Calculated properties

We ran HSE06 on ferberite (FeO4W) and found that its calculated energy band gap is 2.4 eV.
When rock salt MnO is calculated with r2SCAN0, the site-resolved spin magnetic moment of Mn is 4.29 μB. As measured, it has an ordered moment of 5 μB (for Mn, neutron diffraction).
When BaSrTi2O6 (space group Fm-3m) is calculated with vdW-DF-cx, the mean atomic volume is 12 Å³ per atom.
We ran r²SCAN on Cd3Cs2Te4 (space group Ibam) and found that its cell length a is 6.801 Å and its c lattice constant is 15.725 Å. Measurements on it find a = 6.667, b = 13.01, c = 15.39 Å (diffraction, on the paper's own axes).
We ran r2SCAN with its own U and V on FeLiO4P (space group Pnma) (structure optimized with r2SCAN+U) and found that its site-resolved spin magnetic moment of Fe is 3.49 μB. As measured, it has an ordered moment of 3.93 μB (olivine, single crystal, for Fe, 10 K, single-crystal neutron diffraction).
We ran r2SCAN0 on chalcopyrite AgInTe2 and found that its cell length a is 6.505 Å and its c lattice constant is 12.756 Å. When AgInTe2 (I-42d) is measured, a = 6.42, c = 12.59 Å (chalcopyrite, 298 K).
When AsCr (space group Pnma) is calculated with optB88-vdW, the ΔE_f is -0.2 eV atom⁻¹.
We ran revPBE+D3 on KNbO3 (space group Pm-3m) and found that its cell length a is 4.006 Å. Measurements on it find a = 4.01 Å (perovskite).